First-principles data

When rhombohedral Ru3 Se4 [R3̄m, rhombohedral] is calculated with PET-OMat-S (machine-learned potential) (remark: doubtful: it includes the strain energy of another functional's geometry), the formation energy per atom is 0.1 eV per atom. Experiment gives LaBi (rock salt (B1), Fm-3m) a bulk modulus of 52 GPa (powder, high-pressure synchrotron XRD). When tetragonal lanthanum bismuthide [P4/mmm, tetragonal] (on the lattice of LaSb) is calculated with PBEsol, the compression modulus is 75 GPa. When unstrained In1 Ni2 (P63/mmc) is measured, the volume is 13.56 Å³/atom (diffraction). We ran PBEsol on orthorhombic In1 Ni2 [Pnma, orthorhombic] (+1.5% uniaxial strain along [001]) and found that its atomic volume is 13 Å^3/atom. We ran LDA on monoclinic ordered Zr₀.₅Ti₀.₅N [P2/m, monoclinic] and found that its D(E) averaged from about 0.4 eV below to about 0.4 eV above EF is 0.430 states/eV per atom. When monoclinic Hf1 Pt1 Sn2 Te8 [P2/m, monoclinic] is calculated with SCAN (remark: doubtful: it includes the strain energy of another functional's geometry), the formation energy per atom is -0.3 eV per atom. As measured, AgSbS2 (C2/c) has a volume of 23.17 Å³/atom (diffraction). We ran PBEsol+D3(BJ) on tetragonal silver antimony sulfide [P4mm, tetragonal] and found that its atomic volume is 20 Å^3/atom. We ran r2SCAN on hexagonal S1 Sc2 [P6₃mc, hexagonal] and found that its atomic volume is 21 Å^3/atom. We ran HSE06 on orthorhombic F1 H1 La2 S2 [Ama2, orthorhombic] and found that its atomic volume is 19 Å^3/atom.